First-principles data

[PBEsol] La2InGa3Al4 (Amm2), +0.8% uniaxial strain along [001]: V/N = 20.8 Å³ per atom
[MACE-MPA-0 (machine-learned potential)] BaCa3Ag4Sn4 (C2): V/N = 26.7 Å³ per atom
[r2SCAN] MnGaGe (P4/nmm), -3.6% biaxial strain in the (100) plane: V/N = 15.0 Å³ per atom
[PET-OMat-S (machine-learned potential)] Mg2Au2Ga (C2/m): V/N = 19.4 Å³ per atom
[PBEsol] LiCu3TiSe4 (P-43m): V/N = 19.9 Å³ per atom
[r2SCAN] Sc2InGaN4 (R3m), +1.6% uniaxial strain along [0001]: V/N = 11.4 Å³ per atom
[HSE06] ZnS (P3m1), -1% biaxial strain in the (10-10) plane: V/N = 19.7 Å³ per atom; vs measured: unstrained ZnS (16-layer polytype, P63mc): volume 19.78 Å³/atom (diffraction)
[AM05] CsCuO (Cmcm): V/N = 25.1 Å³ per atom; vs measured: volume 25.60 Å³/atom (diffraction)
[MACE-MPA-0 (machine-learned potential)] YSc4 (I4/mmm): V/N = 26.2 Å³ per atom
[r2SCAN] MgIrGa (I4mm), -1% biaxial strain in the (001) plane: V/N = 15.0 Å³ per atom
[HISS] BaSrCu2Si2 (P-3m1): V/N = 24.3 Å³ per atom
[HSE06+D3] GeS2O8 (C2/m) (remark: doubtful: it relaxed to a cell whose proportions differ from the given one's by over 8%): V/N = 13.0 Å³ per atom
[r2SCAN] BeHgGeTe4 (I-4): V/N = 30.6 Å³ per atom
[PBEsol] BaSrCdAs2 (Cmc2_1), -2% biaxial strain in the (001) plane: V/N = 28.9 Å³ per atom
[r2SCAN-L] MgCdZnO3 (P3m1), +0.75% uniaxial strain along [1-100]: V/N = 13.4 Å³ per atom
[PBEsol] MgScIrSn (F-43m): V/N = 17.4 Å³ per atom
[HSE06] Li3Ti3Ir3SnSi2 (Imm2): V/N = 13.8 Å³ per atom
[PBEsol] Ba2Au (R-3m): V/N = 46.8 Å³ per atom
[BLYP] SnSi3 (R3m): V/N = 25.4 Å³ per atom
[PBEsol+D3(BJ)] SrCu2SiS4 (I-42m): V/N = 18.4 Å³ per atom
[PBEsol] LiC2O2 (C2/m): V/N = 11.1 Å³ per atom
[r2SCAN+SOC] BaAuSn (P6_3/mmc), +0.75% biaxial strain in the (11-20) plane: V/N = 32.2 Å³ per atom
[r2SCAN] GeSi3 (R-3m): V/N = 20.7 Å³ per atom
[PBEsol] LaY3Sb2Se2 (Pm), -0.5% biaxial strain in the (100) plane: V/N = 26.8 Å³ per atom